Computed values

compound  symmetry  case  functional  remark  magnetic moment [μB per atom]  experiment
SrCo8P5  Pmmn  -  DFT-PBE  -  0.0  -
FePt  Pm-3m  -  DFT (LDA)  not the ground state  1.6  FePt (P4/mmm): saturation moment per atom 1.7 μB (magnetization)
VTiS4  -  two-dimensional crystal, lattice fixed to that of HfVS4  DFT (LDA)  -  0.2  -
Co2Fe  P-6m2  P = 12 GPa  DFT (LDA)  -  0.5  -